Hf2Nb2CN3 (space group No. 10), (110) facet, film thickness 5.3 Å
functional: HSE
computed band-gap energy: 0.0 eV

intermetallic La2PtPd, (11-20) thin film, ~8 Å thick ({110} of the parent cubic lattice), outermost La replaced by Gd
functional: HSE
computed band-gap energy: 0.0 eV

hexagonal LaBr3, (0001) facet, film thickness 11.1 Å
functional: HSE
computed band-gap energy: 4.5 eV
lab value: bulk LaBr3 (P63/m): band gap = 5.9 eV

N2SI2 (space group No. 14), atomically thin sheet, thickness of 2 layers
functional: MS1
computed band-gap energy: 2.0 eV

intermetallic Ca2PtAu (space group No. 11)
functional: HSE
computed band-gap energy: 0.0 eV

yttrium scandium nitride (YScN2) (space group No. 141), (110) facet, film thickness 9.9 Å
functional: HSE
computed band-gap energy: 1.7 eV

intermetallic IrPt3Ni3 (space group No. 148), (10-11) facet, film thickness 11.0 Å
functional: HISS
computed band-gap energy: 0.0 eV

iridium fluoride (IrF3) (space group No. 167), (10-10) facet, film thickness 5.7 Å
functional: HSEsol
computed band-gap energy: 1.5 eV

CaAg2GeSi (space group No. 107), (100) facet, film thickness 4.3 Å
functional: HSE
computed band-gap energy: 0.0 eV

RuBiAs (space group P21/c), (010) surface, 12.9 Å film
functional: HSE
computed band-gap energy: 0.0 eV

intermetallic Ti6WIr5 (space group No. 65), (010) facet, film thickness 12.9 Å
functional: HSE
computed band-gap energy: 0.0 eV

NbFe4B2, (100) film, about 8 Å thick (on the ordered crystal's own axes)
functional: r²SCAN
computed band-gap energy: 0.0 eV